First-principles data

We ran OFR2 on Pb2HgS2Se [P-3m1] and found that its mh* (harmonic average over directions) is 0.500 m₀.

When fluorite cerium(IV) oxide (+0.75% strain applied along the [001] axis) is calculated with r2SCAN meta-GGA (remark: without LO-TO splitting), the ω_max(Γ) is 437 1/cm. When unstrained CeO2 (cubic fluorite, Fm-3m) is measured, the highest zone-centre phonon is 464 cm⁻¹ (ceramic, 300 K, Raman scattering).

When YCo2P2 [I4/mmm] is calculated with DFT (PBEsol), the bulk modulus B is 166 GPa.

When Ag4RhNi [I422] is calculated with HSE12s, the total magnetic moment per atom is 0.30 μ_B/atom.

When MgNi2Ga [P4/mmm] (cell parameters taken from MgPt2Ga) is calculated with DFT (PBEsol) (remark: without LO-TO splitting), the ω_max(Γ) is 273 1/cm.

We ran GLLB-SC on B5P2AsSb2 [C2] (remark: doubtful) and found that its electron effective mass is 0.30 m₀.

When InScZnO4 [R3m] is calculated with DFT (PBEsol), the elastic-constant Debye temperature TD is 449.4 K.

We ran LDA (VWN) on NbIr2Pt [P4/mmm] (remark: doubtful: it includes the strain energy of another functional's geometry) and found that its mixing energy relative to NbIr3 and NbPt3 in the Pm-3m structure is 0.918 meV atom⁻¹.

When TiSe2 (titanium(IV) selenide) [P63mc] is calculated with rVV10 (remark: without LO-TO splitting), the ω_max(Γ) is 291 1/cm.

We ran r2SCAN meta-GGA on BiSbO4 (bismuth antimonate) [P1] (remark: doubtful: two programs disagree under PBEsol) and found that its mh* (harmonic average over directions) is 3.776 m₀.

We ran MACE-MPA-0 (machine-learned potential) on Sr2NbO4 [I4/mmm] (5 GPa) and found that its lowest optical-branch frequency at the BZ center (negative for an imaginary mode) is 83.38 1/cm.

When ordered GaP0.8Sb0.2 [Imm2] (+1% biaxial strain parallel to (100), zero out-of-plane strain) is calculated with mBEEF, the direction-averaged in-plane stress σip (positive for tension) is 1.541 GPa.